Calculated properties

1. CaCu5-type LaCu<sub>5</sub>: GGA-PBEsol volume per atom 15.2 Å³ per atom
2. ferroelectric LiNbO<sub>3</sub>, at a pressure of 8 GPa: GGA-PBEsol c<sub>33</sub> 272.3 GPa, c<sub>44</sub> 77.94 GPa, ν<sub>H</sub> 0.280, longitudinal wave speed c<sub>L</sub> in a polycrystal 7.171 km s⁻¹, transverse elastic wave velocity in the polycrystal 3.964 km s⁻¹, Debye temperature derived from elastic moduli 612.4 K [measured: LiNbO3 (R3c) at ambient pressure: C33 245 GPa (single crystal), Poisson's ratio 0.25, longitudinal speed of sound 7.4 km/s, Debye temperature 583 K (4 to 10 K, calorimetric, niobium-rich crystal, heat capacity); LiNbO3 (trigonal ferroelectric, point group 3m, R3c) at ambient pressure: C44 59.5 GPa (single crystal, 298 K, impedance spectroscopy resonance); LiNbO3 (trigonal, R3c) at ambient pressure: transverse speed of sound 3.777 km/s (single crystal, 293 K, Hill average of single-crystal constants, adiabatic, resonance)]
3. YNiSb (F-43m): GW (G₀W₀@PBEsol) calculated band gap 0.83 eV
4. Rb<sub>4</sub>IBr<sub>3</sub> (Pm-3m, No. 221): GGA-PBEsol effective mass of electrons 0.36 mₑ
5. InYNAs (P3m1, No. 156): GGA-PBEsol calculated band gap 0.75 eV
6. TiWHfC (P-6m2, No. 187): PET-OMAD-S (machine-learned potential) c<sub>11</sub> 144.7 GPa, c<sub>12</sub> 245.0 GPa, c<sub>13</sub> 95.95 GPa, c<sub>33</sub> 259.0 GPa, c<sub>44</sub> 28.28 GPa
7. Nb<sub>3</sub>WAl<sub>2</sub>C<sub>2</sub> (P3m1, No. 156): r²SCAN c<sub>33</sub> 318.1 GPa, c<sub>44</sub> 153.7 GPa, ν<sub>H</sub> 0.236, longitudinal wave speed c<sub>L</sub> in a polycrystal 6.761 km s⁻¹, transverse elastic wave velocity in the polycrystal 3.974 km s⁻¹, Debye temperature derived from elastic moduli 541.7 K
8. bcc V, +1.5% [001] uniaxial strain: MEAM (force field) E(ε) − E(0) 1.431 meV atom⁻¹, applied uniaxial stress (σ > 0 for tension) 2.177 GPa
9. SiSn (P-6m2, No. 187): LDA formation energy 0.12 eV atom⁻¹
10. zinc-blende GaAs, -1% [110] uniaxial strain: GFN1-xTB (tight binding) volume per atom 24.0 Å³ per atom [measured: unstrained GaAs (F-43m): volume 22.59 Å³/atom (diffraction)]
11. cubic ZnSe, +2% (001) biaxial strain: GGA-PBEsol VRH shear modulus G 28.46 GPa, polycrystalline Young's modulus (Hill) 73.92 GPa, E(ε) − E(0) 3.632 meV atom⁻¹, average in-plane stress (tensile positive) 1.426 GPa, ν<sub>H</sub> 0.299 [measured: unstrained ZnSe (F-43m): shear modulus 29.1 GPa, Young's modulus 69 GPa, Poisson's ratio 0.28 (polycrystal, CVD)]
12. AlBNP (P3m1, No. 156): GGA-PBEsol calculated band gap 1.13 eV
13. padmaite (PdBiSe): PET-OMAD-S (machine-learned potential) volume per atom 22.0 Å³ per atom
14. TiZr<sub>2</sub>N<sub>3</sub> (I4/mmm, No. 139): GGA-PBEsol volume per atom 11.1 Å³ per atom
15. B2 ScRu: GGA-PBEsol D(E) averaged from about 0.2 eV below to about 0.2 eV above E<sub>F</sub> 0.902 states/eV per atom, mean carrier speed at the Fermi energy 5.300 10⁵ m/s, VRH shear modulus G 57.41 GPa, polycrystalline Young's modulus (Hill) 153.5 GPa, c<sub>11</sub> 257.0 GPa, c<sub>12</sub> 106.8 GPa [measured: Young's modulus 155 GPa (B2)]
16. wurtzite CdSe (P6<sub>3</sub>mc, No. 186), at a pressure of 2 GPa: GLLB-SC directionally averaged hole effective mass (harmonic mean) 0.265 mₑ [measured: CdSe (P63mc) at ambient pressure: hole mass 0.6 m_e (density-of-states)]